First-principles data

[DFT-PBEsol] HgCdSeTe (#25): mass density = 6.856 g/cm3, average nearest-neighbor distance = 2.702 Å, unit cell dimension a = 4.473 Å, cell length b = 4.475 Å, lattice constant c = 6.287 Å, average Cd-site bond length (4 nearest neighbors) = 2.728 Å
[DFT-PBE] Ge3Hf3N8 (#146): mass density = 7.486 g/cm3, average nearest-neighbor distance = 1.911 Å, unit cell dimension a = 10.13 Å, lattice constant c = 6.478 Å, average Hf-site bond length (4 nearest neighbors) = 2.044 Å
[DFT-r2SCAN] Sc2GaAlSe6 (#8): mass density = 4.652 g/cm3, average nearest-neighbor distance = 2.519 Å, unit cell dimension a = 15.10 Å, cell length b = 3.864 Å, lattice constant c = 8.413 Å, angle between the a and c axes of the conventional cell = 106.2 °
[DFT-PBEsol] CdSnPAs (#160): mass density = 5.244 g/cm3, average nearest-neighbor distance = 2.530 Å, unit cell dimension a = 4.238 Å, lattice constant c = 20.59 Å, average As-site bond length (4 nearest neighbors) = 2.709 Å
[DFT-PBE] V2TaMoP4 (P-6m2): mass density = 7.279 g/cm3, average nearest-neighbor distance = 2.427 Å, unit cell dimension a = 3.216 Å, lattice constant c = 25.60 Å, average V-site bond length (6 nearest neighbors) = 2.403 Å
[DFT-PBE] Ti2NCl (#187): mass density = 4.824 g/cm3, average nearest-neighbor distance = 2.270 Å, unit cell dimension a = 2.994 Å, lattice constant c = 6.438 Å, average Cl-site bond length (6 nearest neighbors) = 2.578 Å
[DFT-PBE] In3Ga2 (#12): mass density = 6.732 g/cm3, average nearest-neighbor distance = 3.104 Å, unit cell dimension a = 16.44 Å, cell length b = 4.317 Å, lattice constant c = 3.391 Å, angle between the a and c axes of the conventional cell = 97.33 °
[DFT-PBEsol] CoCdSi2As2 (#160): mass density = 5.996 g/cm3, average nearest-neighbor distance = 2.448 Å, unit cell dimension a = 3.781 Å, lattice constant c = 25.32 Å, average Cd-site bond length (8 nearest neighbors) = 2.959 Å
[DFT-PBEsol] wurtzite AlN (P63mc): mass density = 3.253 g/cm3, average nearest-neighbor distance = 1.891 Å, unit cell dimension a = 3.114 Å, lattice constant c = 4.983 Å, average Al-site bond length (4 nearest neighbors) = 1.894 Å; vs experiment: density = 3.25 g/cm³ (ceramic), a = 3.112 Å (wurtzite, 300 K)
[DFT-PBEsol] NiCo2S4 (Fd-3m), +0.75% biaxial strain in the (001) plane: mass density = 5.163 g/cm3, average nearest-neighbor distance = 2.165 Å, shortest Ni–X distance (X in the first shell) = 2.144 Å, longest Ni–neighbour distance in the first coordination sphere = 2.144 Å, strain perpendicular to the (001) plane = -0.657 %
[PBE+D3(BJ)] In4TeSeS2 (P3m1): mass density = 5.215 g/cm3, average nearest-neighbor distance = 2.650 Å, unit cell dimension a = 4.037 Å, lattice constant c = 16.46 Å, average In-site bond length (4 nearest neighbors) = 2.687 Å
[DFT-r2SCAN] 3C-SiC (F-43m), +2% uniaxial strain along [001]: mass density = 3.190 g/cm3, average nearest-neighbor distance = 1.893 Å, shortest Si–X distance (X in the first shell) = 1.893 Å, longest Si–neighbour distance in the first coordination sphere = 1.893 Å, average transverse strain = -0.460 %; vs experiment: unstrained SiC (β, F-43m): density = 3.16 g/cm³
[DFT-PBEsol] Y6InGaC2 (#225): mass density = 5.446 g/cm3, average nearest-neighbor distance = 2.618 Å, unit cell dimension a = 9.672 Å, average In-site bond length (12 nearest neighbors) = 3.420 Å
[DFT-r2SCAN] SiHfCN (#8): mass density = 8.763 g/cm3, average nearest-neighbor distance = 1.970 Å, unit cell dimension a = 10.52 Å, cell length b = 3.055 Å, lattice constant c = 5.652 Å, angle between the a and c axes of the conventional cell = 104.0 °
[DFT-PBEsol] ZrNi6Ge3Si3 (P-6m2): mass density = 7.555 g/cm3, average nearest-neighbor distance = 2.403 Å, unit cell dimension a = 4.971 Å, lattice constant c = 7.658 Å, average Zr-site bond length (20 nearest neighbors) = 2.997 Å
[DFT (LDA)] Ge9C (R3m): mass density = 5.490 g/cm3, average nearest-neighbor distance = 2.294 Å, unit cell dimension a = 3.844 Å, lattice constant c = 47.21 Å, average C-site bond length (4 nearest neighbors) = 2.205 Å
[DFT-PBE] K2MoCl3Br3 (#160): mass density = 3.112 g/cm3, average nearest-neighbor distance = 2.720 Å, unit cell dimension a = 7.348 Å, lattice constant c = 17.80 Å, average Mo-site bond length (6 nearest neighbors) = 2.473 Å
[DFT-PBEsol] LaLuFe2O6 (#155): mass density = 8.061 g/cm3, average nearest-neighbor distance = 1.999 Å, unit cell dimension a = 5.392 Å, lattice constant c = 12.80 Å, average Fe-site bond length (6 nearest neighbors) = 1.933 Å
[DFT-r2SCAN] monoclinic sodium manganese dioxide (remark: not the ground state): mass density = 4.242 g/cm3, average nearest-neighbor distance = 2.033 Å, unit cell dimension a = 5.672 Å, cell length b = 2.866 Å, lattice constant c = 5.767 Å, angle between the a and c axes of the conventional cell = 113.3 °; vs experiment: a = 5.663, b = 2.86, c = 5.804 Å (X-ray powder diffraction, on the paper's own axes); NaMnO2 (β, Pmmn): density = 4.2 g/cm³
[DFT-PBEsol] ScLuO3 (#167): mass density = 6.888 g/cm3, average nearest-neighbor distance = 2.008 Å, unit cell dimension a = 5.595 Å, average Sc-site bond length (3 nearest neighbors) = 1.968 Å
[DFT-PBE] Ta2Ru3Ni3 (Pmmm): mass density = 12.82 g/cm3, average nearest-neighbor distance = 2.644 Å, unit cell dimension a = 3.739 Å, cell length b = 3.854 Å, lattice constant c = 7.561 Å, average Ni-site bond length (12 nearest neighbors) = 2.675 Å
[DFT-PBEsol] L11 PtCo (R-3m): mass density = 16.16 g/cm3, average nearest-neighbor distance = 2.621 Å, unit cell dimension a = 2.665 Å, lattice constant c = 12.73 Å, average Co-site bond length (12 nearest neighbors) = 2.643 Å; vs experiment: PtCo (phase not stated): density = 15.7 g/cm³ (X-ray density)
[DFT-PBE] PtCu (I41/amd): mass density = 15.34 g/cm3, average nearest-neighbor distance = 2.698 Å, unit cell dimension a = 3.816 Å, lattice constant c = 7.689 Å, average Pt-site bond length (12 nearest neighbors) = 2.705 Å; vs experiment: PtCu (hongshiite, R-3m): density = 15.75 g/cm³
[DFT-PBEsol] Al3As2Sb (#156): mass density = 3.907 g/cm3, average nearest-neighbor distance = 2.493 Å, unit cell dimension a = 4.131 Å, lattice constant c = 10.14 Å, average Al-site bond length (4 nearest neighbors) = 2.533 Å
[rev-vdW-DF2] MoReSe4 (#187): mass density = 8.170 g/cm3, average nearest-neighbor distance = 2.537 Å, unit cell dimension a = 3.305 Å, lattice constant c = 12.85 Å, average Se-site bond length (3 nearest neighbors) = 2.537 Å
[DFT-PBE] Rb2Al2SO3 (#166): mass density = 3.072 g/cm3, average nearest-neighbor distance = 2.232 Å, unit cell dimension a = 5.785 Å, lattice constant c = 17.06 Å, average Rb-site bond length (23 nearest neighbors) = 3.753 Å
[DFT-PBE] PbSrSn2O6 (P4mm): mass density = 7.408 g/cm3, average nearest-neighbor distance = 2.184 Å, unit cell dimension a = 4.120 Å, average Sn-site bond length (5 nearest neighbors) = 2.060 Å
[DFT-PBEsol] Mg3S2Se (#157): mass density = 2.527 g/cm3, average nearest-neighbor distance = 2.462 Å, unit cell dimension a = 7.082 Å, lattice constant c = 6.537 Å, average Mg-site bond length (4 nearest neighbors) = 2.488 Å
[DFT-r2SCAN] zinc-blende gallium nitride (#216): mass density = 6.081 g/cm3, average nearest-neighbor distance = 1.951 Å, unit cell dimension a = 4.505 Å, average N-site bond length (4 nearest neighbors) = 1.951 Å; vs experiment: density = 6.095 g/cm³ (zincblende), a = 4.52 Å (β)
[DFT-PBEsol] CsRbGe2Br6 (#6): mass density = 3.944 g/cm3, average nearest-neighbor distance = 2.708 Å, unit cell dimension a = 6.162 Å, cell length b = 7.578 Å, lattice constant c = 7.977 Å, angle between the a and c axes of the conventional cell = 107.7 °
[DFT-PBE] Ga4PAs2Sb (#38): mass density = 4.918 g/cm3, average nearest-neighbor distance = 2.464 Å, unit cell dimension a = 4.107 Å, cell length b = 8.229 Å, lattice constant c = 11.62 Å, average Ga-site bond length (4 nearest neighbors) = 2.518 Å
[rVV10] MoNbTe4 (#187): mass density = 7.095 g/cm3, average nearest-neighbor distance = 2.803 Å, unit cell dimension a = 3.668 Å, lattice constant c = 14.04 Å, average Nb-site bond length (6 nearest neighbors) = 2.828 Å